Calculated properties

When the (0 0 1) surface plane of SnNbHf [I4/mmm, #139] (film thickness 22.7 Å) is calculated with BEEF-vdW, the work function is 3.9 eV.
When cesium hexachloroplumbate(IV) [P3̄m1, #164] is calculated with SevenNet-l3i5 (machine-learned potential) (remark: doubtful: it relaxed to a cell whose proportions differ from the given one's by over 8%), the lowest optical phonon at the zone centre (negative if imaginary) is 24.74 cm⁻¹.
When a neutral N interstitial in Sr2Cu4GeAs3 [P-4m2] (30-atom cell, from the pure elements) is calculated with r2SCAN+SOC (remark: doubtful: it includes the strain energy of another functional's geometry), the formation energy is 0.9 eV.
We ran r2SCAN+D3(BJ)-ATM on Zn₂AgY₃ [P4/mmm, #123] and found that its density of states within about 0.2 eV of the Fermi level is 0.775 states/eV per atom.
We ran DFT-LDA on the (0 0 1) surface plane of IrHf₂ [I4/mmm, #139] (film thickness 5.2 Å) (remark: doubtful: it includes the strain energy of another functional's geometry) and found that its surface energy is 2.2 J/m².
We ran rMS-RPBEl on ZnNiRuHf [Pmmm, #47] (remark: doubtful: it includes the strain energy of another functional's geometry) and found that its formation energy is -0.5 eV per atom.
When a (010) film of Zr2PtGe (about 8 Å thick (on the ordered crystal's own axes), with Au for the outermost Pt) is calculated with DFT (PBEsol), the mean distance to the nearest neighbour is 2.656 Å, the height between the outermost atoms is 6.143 Å and the distance from a replaced site to the nearest atom of the rest of the film is 2.770 Å.
When a neutral Ca interstitial in CaYPd6 [P-6m2] (24-atom cell, from the pure elements) is calculated with DFT (PBEsol) (remark: doubtful: the cell, or its vacuum, may be too small for this result), the formation energy is 3.0 eV.
We ran DFT (PBEsol) on the (001) surface of Rb2SrSnTe4 [I-42m] (15.9 Å film) and found that its surface energy is 0.4 J/m².
We ran DFT-LDA on a H substitutional on O (HO) (1-fold site) in Sn₃PO₄F₃ [P1, #1] (1 out of 12) (remark: doubtful: it includes the strain energy of another functional's geometry) and found that its substitution energy is 5.7 eV.
We ran r2SCAN+rVV10+SOC on Al₃InAs₃Sb [P3m1, #156] and found that its hole mass (harmonic mean over directions) is 0.222 m_e.
When the (101) surface of Ti3Sb [I4/mcm] (9.3 Å film) is calculated with DFT-LDA, the density of states within about 0.2 eV of the Fermi level is 1.173 states/eV per atom.
We ran HSE06 hybrid DFT on a neutral Fe-on-Cu antisite defect (FeCu) in CuPt₆Fe [Fm3̄m, #225] (relative to the pure elements, supercell of 32 atoms) (remark: not the ground state; doubtful: it includes the strain energy of another functional's geometry) and found that its formation energy is -1.5 eV.
When the (11-20) surface of ilmenite-type ZnSnO3 [R-3] (8.0 Å film) is calculated with HSE06 hybrid DFT, the calculated band gap is 3.1 eV. Experimentally, bulk ZnSnO3 (R-3) has an optical gap of 3.7 eV (at an unstated temperature, by optical absorption).
We ran PET-OMat-S (machine-learned potential) on a neutral Ni vacancy (VNi) (next to 6 Ni and 6 Rh) in Ni₅Rh₃ [I4̄m2, #119] (32-site supercell, μ_Rh at the Rh-rich limit) and found that its formation energy is 1.5 eV.
We ran DFT (PBEsol) on CaMgAgInSe4 [I-4] and found that its volume is 29 Å³ per atom.